{"compound": "KMnCrSe2", "space_group": "#131", "method": "DFT (r2SCAN)", "formation energy from the elements [eV atom⁻¹]": -1.0}
{"compound": "MnSb4", "space_group": "#14", "method": "r2SCAN+rVV10", "maximum local magnetic moment [Bohr magnetons]": 4.13, "volume magnetization μ_0M [T]": 0.00, "magnitude of the spin polarisation P at the Fermi energy [%]": 0.0, "min(E_non-FM) − E_FM [meV per magnetic atom]": -11}
{"compound": "gupeiite (Fe3Si)", "method": "DFT (PBE)", "mean atomic volume [Å³ per atom]": 11, "observed": "volume 11.34 Å³/atom (diffraction)"}
{"compound": "ZrSiO4", "space_group": "#141", "method": "G₀W₀@r2SCAN, before the exciton", "calculated E_g (G0W0, no excitonic correction) [eV]": 7.30}
{"compound": "AlO(OH)", "space_group": "Cmc21", "method": "PBE0", "mean atomic volume [Å³ per atom]": 8, "observed": "volume 8.16 Å³/atom (diffraction)"}
{"compound": "Cu2O(SO4)", "space_group": "#70", "method": "DFT (r2SCAN)", "formation energy from the elements [eV atom⁻¹]": -1.1, "observed": "Cu2O(SO4) (C2/m): formation enthalpy -223.8 kcal/mol (single crystal, 298 K)"}
{"compound": "NaLaSe2", "space_group": "R-3m", "method": "r2SCAN+rVV10", "mean atomic volume [Å³ per atom]": 28}
{"compound": "MgNiGeO4", "space_group": "#74", "method": "a study of an altermagnet's splitting in HSE06 (with r2SCAN+U's k-mesh correction)", "remark": "from a coarse k-mesh", "mean AM spin splitting at the HSE06 level [eV]": 0.061}
{"compound": "Rb2MgSiS4", "space_group": "#121", "method": "r2SCAN+rVV10", "net magnetic moment μ [Bohr magnetons per atom]": 0.0}
{"compound": "LiMn(CO3)2", "space_group": "P-1", "method": "r2SCAN+U", "mean atomic volume [Å³ per atom]": 9}
{"compound": "CsHg4Sb3", "space_group": "P4/mmm", "method": "DFT (r2SCAN)", "bulk modulus K [GPa]": 36}
{"compound": "LiBaYP2", "space_group": "I-4m2", "method": "HSEsol", "calculated band gap [eV]": 1.2}
{"compound": "CdPtCl4", "space_group": "#112", "method": "DFT (r2SCAN)", "mass density [g cm⁻³]": 4.69, "energy relative to competing phases [meV per atom]": 67, "cohesive energy [eV atom⁻¹]": 2.90}
{"compound": "NiOsSi", "space_group": "#62", "method": "DFT (r2SCAN)", "net magnetic moment μ [Bohr magnetons per atom]": 0.0}
{"compound": "MgAl2SiN4", "space_group": "#82", "method": "DFT (r2SCAN)", "mean atomic volume [Å³ per atom]": 10}
{"compound": "K2RuO4", "space_group": "#62", "method": "DFT (r2SCAN)", "current spin polarization along the optimal direction [%]": 0.0, "maximum altermagnetic spin splitting [eV]": 0.00, "average altermagnetic (AM) splitting of opposite-spin bands [eV]": 0.000, "energy gain of the most stable altermagnetic configuration over the lowest non-altermagnetic one [meV per magnetic atom]": -2.8}
{"compound": "Co3Pt", "space_group": "#166", "method": "DFT (r2SCAN)", "formation energy from the elements [eV atom⁻¹]": -0.1}
{"compound": "Mg3SbAs", "space_group": "#160", "method": "r2SCAN+rVV10", "mass density [g cm⁻³]": 3.40, "energy relative to competing phases [meV per atom]": 28, "cohesive energy [eV atom⁻¹]": 2.87}
{"compound": "Na2CdSe2", "space_group": "P3m1", "method": "r2SCAN+rVV10", "formation energy from the elements [eV atom⁻¹]": -1.0}
{"compound": "Rb2FeAuF6", "space_group": "C2/m", "method": "r2SCAN+U", "mass density [g cm⁻³]": 5.14}
{"compound": "CuSiB6S2", "space_group": "P-1", "method": "r2SCAN+rVV10", "calculated band gap [eV]": 0.9}
{"compound": "Ta5Ge3C", "space_group": "#193", "method": "DFT (r2SCAN)", "mean atomic volume [Å³ per atom]": 15}
{"compound": "UGeTe", "space_group": "#129", "method": "DFT (r2SCAN)", "remark": "the magnetic order is undecided", "net magnetic moment μ [Bohr magnetons per atom]": 0.8}
{"compound": "Cu3TaTe4", "space_group": "#215", "method": "hybrid DFT (HSE06)", "calculated band gap [eV]": 1.9}